Simulation summary

Formula & Space group & measured & Functional & Remark & Result \\
\hline
Y3PdZn2 & #123 & - & MACE-MPA-0 (machine-learned potential) & without LO-TO splitting & highest optical phonon frequency at Γ 132 1/cm \\
WV2S5Te & #8 & - & r2SCAN+D3(BJ) & - & average V-site bond length (6 nearest neighbors) 2.407 Å \\
Mg2BeHgZn2Te4S2 & P1 & - & DFT (r2SCAN) & - & volumetric mass density 5.016 g/cm³; avg. NN distance rNN 2.425 Å; lattice parameter a 5.991 Å; cell length b 6.016 Å; c 9.303 Å; mean bond length at the Te site for 4-fold coordination 2.678 Å \\
Na2Ag2TiS4 & #21 & - & DFT (r2SCAN) & without LO-TO splitting & highest optical phonon frequency at Γ 412 1/cm \\
CsTaTeO6 & P312 & - & DFT (PBEsol) & - & heat of formation -1.96 eV atom⁻¹ \\
In2SeS5 & #1 & - & HSE06+D3(BJ) & - & hole effective mass mh* harmonically averaged over directions 1.322 m_e; isotropic shear modulus μ (Hill approximation) 11.04 GPa; Young's modulus (Voigt–Reuss–Hill average) 28.57 GPa; frequency of the highest optical mode at Γ in the computed cell 495.7 1/cm; ΔH_mix relative to InSe3 (P1) and InS3 (P1) -2.507 meV per atom; VRH Poisson's ratio 0.294 \\
SnGeSe4 & #12 & - & rVV10 & - & bulk modulus B 37 GPa \\
spinel CdIn2O4 & - & volume 13.75 Å³/atom (diffraction) & MACE-MPA-0 (machine-learned potential) & - & volume per atom 14.5 Å³/atom \\